{"compound": "Cd5Cu", "space_group": "No. 65", "system": "at p = 2 GPa", "method": "SevenNet-0 (machine-learned potential)", "volume [Å³/atom]": 20}
{"compound": "MgLaNi2Sb2", "space_group": "P-3m1", "method": "WC", "volume [Å³/atom]": 20}
{"compound": "RaO", "space_group": "P63/mmc", "method": "hybrid DFT (HSE06)", "volume [Å³/atom]": 22}
{"compound": "XA-type Fe2CoSi", "method": "hybrid DFT (HSE06)", "remark": "doubtful", "volume [Å³/atom]": 11}
{"compound": "L10 PdAu", "space_group": "No. 123", "method": "DFT-PBEsol", "volume [Å³/atom]": 16}
{"compound": "Mg2Ni3O8", "space_group": "No. 12", "method": "DFT-PBEsol", "volume [Å³/atom]": 10}
{"compound": "Ta6GeSb", "space_group": "Pm-3", "method": "DFT (LDA)", "volume [Å³/atom]": 17}
{"compound": "NbNi2Al5", "space_group": "No. 139", "method": "DFT-PBEsol", "volume [Å³/atom]": 14}
{"compound": "HfZrPdS6", "space_group": "No. 1", "system": "+2% (010) biaxial strain", "method": "rev-vdW-DF2", "remark": "doubtful: it relaxed to a cell whose proportions differ from the given one's by over 8%", "volume [Å³/atom]": 20}
{"compound": "L1₂-ordered Pt3Ag", "experiment": "volume = 14.83 Å³/atom (diffraction)", "method": "DFT (r2SCAN)", "volume [Å³/atom]": 16}
{"compound": "TaWMo3", "space_group": "No. 8", "system": "-3.6% (001) biaxial strain", "method": "DFT (r2SCAN)", "volume [Å³/atom]": 16}
{"compound": "Sn3O4", "space_group": "No. 14", "system": "+1.5% (100) biaxial strain", "method": "r2SCAN+rVV10", "volume [Å³/atom]": 16}
{"compound": "Ag2InF5", "space_group": "No. 63", "method": "DFT-PBEsol", "volume [Å³/atom]": 17}
{"compound": "C4F6", "space_group": "R-3m", "method": "r2SCAN+D3(BJ)", "remark": "doubtful", "volume [Å³/atom]": 14}
{"compound": "LaMn7O12", "space_group": "Im-3", "system": "at 6 GPa", "method": "DFT (r2SCAN)", "volume [Å³/atom]": 10}
{"compound": "Cu2TiSeTe2", "space_group": "Cmc21", "system": "-1% uniaxial strain along [010]", "method": "BEEF-vdW", "remark": "doubtful: the cells may be in different spin or electronic states, so their differences needn't come from the stated change", "volume [Å³/atom]": 22}
{"compound": "Cr4Mg2CAs", "space_group": "No. 164", "method": "PET-OMat-S (machine-learned potential)", "volume [Å³/atom]": 14}
{"compound": "HfV8Mo2W", "space_group": "No. 156", "system": "at p = 5 GPa", "method": "DFT-PBEsol", "volume [Å³/atom]": 14}
{"compound": "C2H5Cl", "space_group": "P21/c", "system": "at 2 GPa", "experiment": "C2H5Cl (P21/c) at ambient pressure: volume = 11.05 Å³/atom (120 K, diffraction)", "method": "r2SCAN+D4", "volume [Å³/atom]": 9}
{"compound": "stannite Cu2HgSnTe4", "system": "+3% (100) biaxial strain", "method": "PET-MAD-S 1.6+D3(BJ) (machine-learned potential)", "volume [Å³/atom]": 30}
{"compound": "Ca3Au2Zn2Sb4", "space_group": "No. 164", "system": "+1.2% (0001) biaxial strain", "method": "DFT-PBEsol", "volume [Å³/atom]": 25}
{"compound": "CaCu4In2Sn", "space_group": "No. 166", "method": "DFT-PBEsol", "volume [Å³/atom]": 19}
{"compound": "TiNb3C4", "space_group": "No. 25", "method": "vdW-DF3-opt1", "volume [Å³/atom]": 12}
{"compound": "CdHg4SeTe4", "space_group": "Imm2", "system": "-3% biaxial strain in the (001) plane", "method": "DFT (r2SCAN)", "volume [Å³/atom]": 33}